DFT results

In experiments on AgP2 (P21/c), the thermal conductivity is 1.2 W/(m K) (polycrystal, 295 K, less the electrons' part, lattice part of the measured thermal conductivity). According to Boltzmann equation in r2SCAN, silver diphosphide (P21/c) (temperature: 300) has a Tr(κL)/3 at 300 K from DFT (r2SCAN) and the Boltzmann transport equation of 1.23 W/(m K), a κ_lat along the lowest-conductivity axis (T = 300 K, BTE, r²SCAN) of 0.97 W/(m K), a max/min LTC anisotropy at 300 K (DFT-r2SCAN + BTE) of 1.64, a mean ratio of phonon line width to phonon frequency at 300 K (DFT-BTE, r2SCAN) of 3.10 % and a r2SCAN BTE coherent share of κ_lat at 300 K of 10.00 %.
According to HSE06, the lead hafnium titanium oxide Pb4HfTi3O12 (I4mm) has a cell volume per atom of 13.6 Å³ per atom.
According to r2SCAN, Hf2Zr2Os2PdPtSb4 (C2) has a modulus of rigidity (G) of 69 GPa and an elastic modulus of 181 GPa.
According to r2SCAN+rVV10, La4Be5B11O27F (P1) has a formation energy of -3.07 eV atom⁻¹.
According to TASK, InAsSe3 (Pnma) has a calculated Eg^dir − Eg (TASK) of 0.14 eV.
At the r2SCAN+U level, Na4CrSbO6 (C2) shows a maximum local magnetic moment of 2.49 μ_B, a Js of 0.00 T and an energy by which FM order is favored over the best competing order of -2 meV per magnetic atom.
At the r2SCAN level, the ytterbium iron nickel antimonide YbFe3NiSb12 (R-3) shows a bulk modulus B of 92 GPa.
At the Boltzmann equation in r2SCAN, with Sr's mass set to 152 level, SrCaB12O8N8 (C2) (temperature: 300, mass of: Sr, mass: 152.0) shows an average lattice thermal conductivity at 300 K (BTE, r2SCAN) with the atomic mass of one element changed of 7.93 W/(m K), a r2SCAN Boltzmann-transport lattice thermal conductivity κl along the best-conducting direction at 300 K after mass substitution on one element of 17.02 W/(m K), a lowest directional κL at 300 K (r2SCAN, phonon BTE, mass of one element altered) of 2.13 W/(m K), a κL,max/κL,min at 300 K (r²SCAN, BTE, mass of one element modified) of 8.01, an isotopically pure average lattice thermal conductivity at 300 K (r2SCAN, BTE, one element's mass changed) of 10.18 W/(m K) and a mean phonon Γ/ω at 300 K (r2SCAN BTE, atomic mass of one species altered) of 1.73 %.
According to AMSET without the carriers' screening of phonons (r2SCAN's bands fitted to HSE06's, with spin-orbit coupling), Mg6As3P (Ia-3) has an AMSET n-type PF_best/PF_worst at 900 K and the optimal doping for the best axis of 1.0, an n-type PF_max at 900 K (AMSET, best axis) of 14.1 μW/(cm K²), an n-type electrical conductivity from AMSET at a carrier density of 10¹⁹ cm⁻³ and T = 900 K of 43 S/cm and an electron mobility at n = 10¹⁹ cm⁻³ and 900 K (AMSET) of 27 cm²/Vs.
According to r2SCAN, with independent particles, the Hf-Nb-Rh-Bi compound Hf4NbRhBi2 (I4/mcm) has a film extinction coefficient at 193 nm of 2.58, a Re(ñ) of the film at 193 nm of 2.03 and an absorber thickness for OD = 3 at λ = 193 nm of 41 nm.
According to anisotropic Eliashberg theory in r2SCAN, the Nb-V compound NbV2 (Fd-3m) (spin-orbit: if heavy) has an anisotropic Eliashberg Tc (r2SCAN, with any spin-orbit correction) of 16.9 K.
According to r2SCAN, NiBeSi (P4/nmm) (remark: the magnetic order is undecided) has a maximum local magnetic moment of 0.10 μ_B, a Js of 0.04 T, a Fermi-level spin polarization magnitude of 4 % and an energy by which FM order is favored over the best competing order of 1.1 meV per magnetic atom.